{"formula": "delafossite AgScO2", "sg": "R-3m", "xc": "CAM-B3LYP", "calculated band-gap energy [eV]": 6.80, "experiment": "optical gap = 3.8 eV (powder, diffuse reflectance)"}
{"formula": "InPd", "sg": "#221", "case": "+3% biaxial strain in the (111) plane, other dimensions held", "xc": "mTASK", "calculated band-gap energy [eV]": 0.00, "experiment": "unstrained InPd (B2, Pm-3m): band gap = 0 eV (a metal, no gap)"}
{"formula": "Ga2Au2ZrMg2", "sg": "#166", "xc": "DFT-LDA", "calculated band-gap energy [eV]": 0.00}
{"formula": "ordered Cu5Al0.5In0.5", "sg": "#189", "xc": "LAK", "calculated band-gap energy [eV]": 0.00}
{"formula": "Mn3CrV2", "sg": "#166", "case": "on the lattice of Mo2CrMn3", "xc": "HSE12s", "calculated band-gap energy [eV]": 0.00}
{"formula": "TiPt2S6", "sg": "R-3", "case": "at 6 GPa", "xc": "B3PW91", "calculated band-gap energy [eV]": 1.22}
{"formula": "ScKSSe", "sg": "#160", "xc": "DD-PBE0", "calculated band-gap energy [eV]": 2.55}
{"formula": "Ag3Na3As2", "sg": "#166", "xc": "evGW@r2SCAN", "calculated band-gap energy [eV]": 0.59}
{"formula": "BiAlTe", "sg": "#36", "xc": "DFT (PBEsol)", "calculated band-gap energy [eV]": 0.00}
{"formula": "SrNaSb", "sg": "#194", "xc": "TPSSh", "calculated band-gap energy [eV]": 0.33}
{"formula": "SnZrPb2O6", "sg": "#99", "xc": "HSEsol", "calculated band-gap energy [eV]": 3.38}
{"formula": "GaCsO2", "sg": "#227", "xc": "DFT-LDA", "calculated band-gap energy [eV]": 2.97}